DFT results

At the SevenNet-0 (machine-learned potential) level, Ta4Ti3C7 (space group Cm) ((001) in-plane biaxial strain of -2%) shows a V/N of 10.6 A^3/atom.
According to GW (G₀W₀@PBE), Ga4TeSe2S (space group P3m1) has a theoretical energy gap of 1.39 eV.
At the BLYP level, NaScTi2O6 (space group I-42m) shows a harmonic mean of the directional hole effective masses of 1.040 m₀.
At the TPSS level, Gd2RuMnO6 (space group Fm-3m) shows a magnetic moment of 1.77 Bohr magnetons per atom.
According to PET-MAD-S 1.6 (machine-learned potential), HfTaMoC3 (space group C2/c) (+2% uniaxial strain parallel to [010]) has a strain-induced change in total energy of 4.481 meV per atom and a σ_uniaxial (tensile > 0) of 6.370 GPa.
At the DFT-PBEsol level, ZrGe3O8 (space group Pmmm) (remark: doubtful: it includes the strain energy of another functional's geometry) shows an enthalpy of formation of -2.07 eV per atom.
At the r²SCAN+D3(BJ) level, an atomically thin sheet of In6Se5S (remark: doubtful) shows a harmonic mean of the directional hole effective masses of 5.277 m₀.
According to DFT-PBEsol, an atomically thin sheet of VS2 (uniaxial Δa/a0 = +0.75%, with a the shortest lattice vector) has an avg. NN distance rNN of 2.338 angstrom, a distance between the outermost atomic planes of 2.969 angstrom, a shortest V–X distance (X in the first shell) of 2.338 angstrom, a maximum distance from V to its first-shell neighbors of 2.344 angstrom and an in-plane lateral strain of -0.208 %.
At the PBE0@PBE level, hexagonal Rb3Sb (space group P6_3/mmc) (-1.5% uniaxial strain parallel to [1-100]) shows a theoretical minimum direct energy gap of 1.439 eV. As measured, unstrained Rb3Sb (β, Fm-3m) has a band gap of 1.0 eV.
At the revPBE level, Cd2HgZnS4 (space group P3m1) (P3m1 ordering, 10% unlike pairs) (remark: doubtful: it includes the strain energy of another functional's geometry) shows an energy difference ΔE with respect to the P3m1 arrangement having 20% dissimilar-atom pairs of -0.105 meV per atom.
At the GFN1-xTB (tight binding) level, W2S3Se (space group P3m1) (+2.4% biaxial strain in the (0001) plane, other dimensions held) shows a theoretical minimum direct energy gap of 1.358 eV.
According to HSE06@PBE, SiSe2 (space group P6_222) has a theoretical energy gap of 1.85 eV. Experiment gives SiSe2 (phase not stated) a band gap of 2.4 eV.
According to MACE-MPA-0 (machine-learned potential), rocksalt ErAs has a V/N of 24.0 A^3/atom. Experimentally, it has a volume of 23.54 Å³/atom (diffraction).
According to DFT-PBEsol, HfO2 (space group P42/nmc) (at 4 GPa) has an a-axis length of 3.535 angstrom, a c-axis lattice parameter of 5.086 angstrom, a density ρ of 11.00 g cm⁻³, an avg. NN distance rNN of 2.056 angstrom, a shortest O–X distance (X in the first shell) of 2.056 angstrom and a maximum distance from O to its first-shell neighbors of 2.056 angstrom. Measurements on HfO2 (phase not stated) at ambient pressure find a density of 10.108 g/cm³ (X-ray diffraction).
According to DFT-PBEsol, VGe3 (space group Pm-3n) has an a-axis length of 5.013 angstrom, a density ρ of 7.088 g cm⁻³, an avg. NN distance rNN of 2.580 angstrom, a shortest Ge–X distance (X in the first shell) of 2.506 angstrom and a maximum distance from Ge to its first-shell neighbors of 3.070 angstrom.
At the HSE03 level, HgZnSeTe (space group R3m) shows a theoretical minimum direct energy gap of 0.335 eV.